{"formula": "AlIn₄As₃Sb₂", "sg": "R3m", "xc": "r2SCAN meta-GGA", "cell parameter a [Å]": 4.383, "c-axis length [Å]": 53.98, "crystal density [g cm⁻³]": 5.294, "average nearest-neighbor distance [Å]": 2.655, "shortest As–X distance (X in the first shell) [Å]": 2.617, "longest As–X distance (X = first-shell neighbor) [Å]": 2.671}
{"formula": "wurtzite boron monophosphide", "case": "-1.6% uniaxial strain along [0001]", "xc": "r2SCAN meta-GGA", "cell parameter a [Å]": 3.190, "c-axis length [Å]": 5.205, "crystal density [g cm⁻³]": 3.025, "average nearest-neighbor distance [Å]": 1.953, "shortest B–X distance (X in the first shell) [Å]": 1.953, "longest B–X distance (X = first-shell neighbor) [Å]": 1.954, "measured": "unstrained BP (cubic, F-43m): density = 2.9 g/cm³ (298 K)"}
{"formula": "BSi₂P", "sg": "I4̄2d", "case": "at 6 GPa", "xc": "HSE06 hybrid DFT", "cell parameter a [Å]": 4.887, "c-axis length [Å]": 9.705, "crystal density [g cm⁻³]": 2.807, "average nearest-neighbor distance [Å]": 2.050, "shortest B–X distance (X in the first shell) [Å]": 1.980, "longest B–X distance (X = first-shell neighbor) [Å]": 1.980}
{"formula": "Bi₂Ca₂Sr₂S", "sg": "I4/mmm", "xc": "HSE06 hybrid DFT", "cell parameter a [Å]": 5.229, "c-axis length [Å]": 17.42, "crystal density [g cm⁻³]": 4.920, "average nearest-neighbor distance [Å]": 2.953, "shortest Bi–X distance (X in the first shell) [Å]": 3.388, "longest Bi–X distance (X = first-shell neighbor) [Å]": 3.769}
{"formula": "Au₂TiHf", "sg": "P4mm", "case": "at 2.5 GPa", "xc": "r2SCAN meta-GGA", "cell parameter a [Å]": 3.396, "c-axis length [Å]": 6.168, "crystal density [g cm⁻³]": 14.48, "average nearest-neighbor distance [Å]": 2.775, "shortest Hf–X distance (X in the first shell) [Å]": 2.816, "longest Hf–X distance (X = first-shell neighbor) [Å]": 3.396}
{"formula": "Al2PSb", "sg": "R3m", "case": "at 2 GPa", "xc": "r2SCAN meta-GGA", "cell parameter a [Å]": 4.074, "c-axis length [Å]": 20.10, "crystal density [g cm⁻³]": 3.564, "average nearest-neighbor distance [Å]": 2.431, "shortest Sb–X distance (X in the first shell) [Å]": 2.572, "longest Sb–X distance (X = first-shell neighbor) [Å]": 2.637}
{"formula": "TaMg₃N₃", "sg": "Cmcm", "case": "+2% biaxial strain in the (100) plane", "xc": "r2SCAN meta-GGA", "cell parameter a [Å]": 7.687, "cell length b [Å]": 10.81, "c-axis length [Å]": 4.514, "crystal density [g cm⁻³]": 5.239, "average nearest-neighbor distance [Å]": 2.015, "shortest N–X distance (X in the first shell) [Å]": 1.914}
{"formula": "rutile-type ruthenia", "case": "+1% biaxial strain in the (110) plane", "xc": "r2SCAN meta-GGA", "cell parameter a [Å]": 4.491, "c-axis length [Å]": 3.139, "crystal density [g cm⁻³]": 6.982, "average nearest-neighbor distance [Å]": 1.942, "shortest O–X distance (X in the first shell) [Å]": 1.930, "longest O–X distance (X = first-shell neighbor) [Å]": 2.003, "measured": "unstrained RuO2 (tetragonal, P42/mnm): density = 6970 kg/m³ (298 K); unstrained RuO2 (tetragonal, TiO2 type, P42/mnm): a = 4.519, c = 3.116 Å"}
{"formula": "Zr₄CSb₂P", "sg": "P3̄m1", "xc": "r2SCAN meta-GGA", "cell parameter a [Å]": 3.650, "c-axis length [Å]": 13.62, "crystal density [g cm⁻³]": 6.881, "average nearest-neighbor distance [Å]": 2.604}
{"formula": "Bi₂Mg₂Sr", "sg": "I4/mmm", "case": "-2% biaxial strain in the (001) plane", "xc": "HSE06 hybrid DFT", "cell parameter a [Å]": 4.471, "c-axis length [Å]": 15.04, "crystal density [g cm⁻³]": 6.125, "average nearest-neighbor distance [Å]": 3.081, "shortest Sr–X distance (X in the first shell) [Å]": 3.666, "longest Sr–X distance (X = first-shell neighbor) [Å]": 3.666}
{"formula": "H₅NCl₂", "sg": "Imm2", "case": "at 4 GPa", "xc": "HSE06+D3", "cell parameter a [Å]": 5.227, "cell length b [Å]": 5.487, "c-axis length [Å]": 6.521, "crystal density [g cm⁻³]": 1.597, "average nearest-neighbor distance [Å]": 1.211, "shortest H–X distance (X in the first shell) [Å]": 1.026}
{"formula": "B₅N₂P₂As", "sg": "I4̄m2", "xc": "r2SCAN meta-GGA", "cell parameter a [Å]": 3.008, "c-axis length [Å]": 21.31, "crystal density [g cm⁻³]": 3.772, "average nearest-neighbor distance [Å]": 1.804, "shortest B–X distance (X in the first shell) [Å]": 1.726, "longest B–X distance (X = first-shell neighbor) [Å]": 1.910}
{"formula": "Bi₃Al₂Ga₃Sb₂", "sg": "C2", "case": "+2.4% biaxial strain in the (001) plane", "xc": "r2SCAN meta-GGA", "cell parameter a [Å]": 14.35, "cell length b [Å]": 6.426, "c-axis length [Å]": 10.02, "crystal density [g cm⁻³]": 5.919, "average nearest-neighbor distance [Å]": 2.715, "shortest Ga–X distance (X in the first shell) [Å]": 2.688}
{"formula": "W2SiP", "sg": "P4mm", "xc": "r2SCAN meta-GGA", "cell parameter a [Å]": 3.149, "c-axis length [Å]": 5.601, "crystal density [g cm⁻³]": 12.76, "average nearest-neighbor distance [Å]": 2.506}
{"formula": "CdRb₂F₄", "sg": "I4/mmm", "case": "+0.8% biaxial strain in the (001) plane", "xc": "r2SCAN meta-GGA", "cell parameter a [Å]": 4.446, "c-axis length [Å]": 13.83, "crystal density [g cm⁻³]": 4.367, "average nearest-neighbor distance [Å]": 2.356, "shortest Cd–X distance (X in the first shell) [Å]": 2.201, "longest Cd–X distance (X = first-shell neighbor) [Å]": 2.223, "measured": "unstrained CdRb2F4 (K2NiF4 type, I4/mmm): a = 4.414, c = 13.98 Å"}
{"formula": "dibismuth tetroxide", "sg": "C2/c", "xc": "r2SCAN meta-GGA", "cell parameter a [Å]": 12.42, "cell length b [Å]": 5.164, "c-axis length [Å]": 5.605, "crystal density [g cm⁻³]": 9.336, "average nearest-neighbor distance [Å]": 2.109, "conventional unit cell angle β [degrees]": 107.5, "measured": "a = 12.367, b = 5.118, c = 5.567 Å (powder diffraction, on the paper's own axes)"}
{"formula": "AlMg₃B₈", "sg": "P6/mmm", "xc": "r2SCAN meta-GGA", "cell parameter a [Å]": 3.052, "c-axis length [Å]": 13.71, "crystal density [g cm⁻³]": 2.799, "average nearest-neighbor distance [Å]": 1.989}
{"formula": "Zn₃CaBa₂O₃S₃", "sg": "R3", "case": "-3% biaxial strain in the (0001) plane", "xc": "r2SCAN meta-GGA", "cell parameter a [Å]": 6.609, "c-axis length [Å]": 18.26, "crystal density [g cm⁻³]": 4.723, "average nearest-neighbor distance [Å]": 2.139, "shortest Ba–X distance (X in the first shell) [Å]": 2.491, "longest Ba–X distance (X = first-shell neighbor) [Å]": 2.499}
{"formula": "Ru₂SrS₄O₂", "sg": "C2", "case": "-1% biaxial strain in the (001) plane", "xc": "r2SCAN meta-GGA", "cell parameter a [Å]": 5.782, "cell length b [Å]": 10.09, "c-axis length [Å]": 5.816, "crystal density [g cm⁻³]": 4.421, "average nearest-neighbor distance [Å]": 2.155, "shortest Sr–X distance (X in the first shell) [Å]": 2.487}
{"formula": "GaScO₂Se", "sg": "P4mm", "xc": "r2SCAN meta-GGA", "cell parameter a [Å]": 3.643, "c-axis length [Å]": 5.671, "crystal density [g cm⁻³]": 4.978, "average nearest-neighbor distance [Å]": 2.075, "average distance from Sc to its 4 nearest neighbors [Å]": 2.130}
{"formula": "Al₂IrRu₂Ti", "sg": "Cmmm", "xc": "r2SCAN meta-GGA", "cell parameter a [Å]": 4.291, "cell length b [Å]": 12.64, "c-axis length [Å]": 3.033, "crystal density [g cm⁻³]": 10.02, "average nearest-neighbor distance [Å]": 2.588}
{"formula": "wurtzite magnesium telluride", "case": "at 4 GPa", "xc": "r2SCAN meta-GGA", "cell parameter a [Å]": 4.440, "c-axis length [Å]": 7.237, "crystal density [g cm⁻³]": 4.083, "average nearest-neighbor distance [Å]": 2.716, "shortest Te–X distance (X in the first shell) [Å]": 2.716, "longest Te–X distance (X = first-shell neighbor) [Å]": 2.721, "measured": "MgTe (P63mc) at ambient pressure: a = 4.54, c = 7.395 Å; MgTe (wurtzite, P63mc) at ambient pressure: density = 3.85 g/cm³"}
{"formula": "InAsO₃", "sg": "R3m", "xc": "HSE06 hybrid DFT", "cell parameter a [Å]": 5.811, "c-axis length [Å]": 8.031, "crystal density [g cm⁻³]": 5.043, "average nearest-neighbor distance [Å]": 1.856}
{"formula": "PbCa₂Te₃", "sg": "P3̄m1", "xc": "r2SCAN meta-GGA", "cell parameter a [Å]": 4.552, "c-axis length [Å]": 11.21, "crystal density [g cm⁻³]": 5.530, "average nearest-neighbor distance [Å]": 3.214}
{"formula": "NaTlCdTe2", "sg": "C2/m", "xc": "GGA-PBEsol", "cell parameter a [Å]": 17.50, "cell length b [Å]": 4.769, "c-axis length [Å]": 8.853, "crystal density [g cm⁻³]": 6.142, "average nearest-neighbor distance [Å]": 2.984, "conventional unit cell angle β [degrees]": 119.4}
{"formula": "antiperovskite AlLa₃N", "xc": "GGA-PBEsol", "cell parameter a [Å]": 5.032, "crystal density [g cm⁻³]": 5.966, "average nearest-neighbor distance [Å]": 2.724, "average distance from La to its 2 nearest neighbors [Å]": 2.516, "measured": "a = 5.095 Å (X-ray powder diffraction)"}
{"formula": "YRbS₂", "sg": "R3̄m", "xc": "GGA-PBEsol", "cell parameter a [Å]": 4.018, "c-axis length [Å]": 22.68, "crystal density [g cm⁻³]": 3.747, "average nearest-neighbor distance [Å]": 2.877, "shortest S–X distance (X in the first shell) [Å]": 2.743, "longest S–X distance (X = first-shell neighbor) [Å]": 2.743, "measured": "a = 4.044 Å (X-ray diffraction)"}
{"formula": "ThAg₂K₂S₄", "sg": "C2/m", "case": "-1.6% uniaxial strain along [100]", "xc": "HSE06 hybrid DFT", "cell parameter a [Å]": 14.91, "cell length b [Å]": 4.193, "c-axis length [Å]": 7.757, "crystal density [g cm⁻³]": 4.779, "average nearest-neighbor distance [Å]": 2.743, "shortest Ag–X distance (X in the first shell) [Å]": 2.536}
{"formula": "stannite SnHgCu₂Se₄", "sg": "I4̄2m", "case": "+0.5% uniaxial strain along [110]", "xc": "r2SCAN meta-GGA", "cell parameter a [Å]": 5.879, "c-axis length [Å]": 11.44, "crystal density [g cm⁻³]": 6.400, "average nearest-neighbor distance [Å]": 2.474, "shortest Hg–X distance (X in the first shell) [Å]": 2.687, "longest Hg–X distance (X = first-shell neighbor) [Å]": 2.687, "measured": "unstrained SnHgCu2Se4 (tetragonal, I-42m): a = 5.814 Å, density = 6.47 g/cm³ (experimental density)"}
{"formula": "InScN₂", "sg": "Amm2", "xc": "HSE06 hybrid DFT", "cell parameter a [Å]": 4.569, "cell length b [Å]": 4.570, "c-axis length [Å]": 13.71, "crystal density [g cm⁻³]": 6.537, "average nearest-neighbor distance [Å]": 2.251}
{"formula": "ZnBeTe₂", "sg": "R3m", "case": "+1.2% biaxial strain in the (0001) plane", "xc": "r2SCAN meta-GGA", "cell parameter a [Å]": 4.216, "c-axis length [Å]": 20.34, "crystal density [g cm⁻³]": 5.244, "average nearest-neighbor distance [Å]": 2.512, "shortest Te–X distance (X in the first shell) [Å]": 2.444, "longest Te–X distance (X = first-shell neighbor) [Å]": 2.637}
{"formula": "diniobium pentoxide", "sg": "C2/m", "xc": "r2SCAN meta-GGA", "cell parameter a [Å]": 8.341, "cell length b [Å]": 6.783, "crystal density [g cm⁻³]": 3.630, "average nearest-neighbor distance [Å]": 1.852, "conventional unit cell angle β [degrees]": 128.4, "shortest O–X distance (X in the first shell) [Å]": 1.814, "measured": "Nb2O5 (phase not stated): density = 4.47 g/cm³"}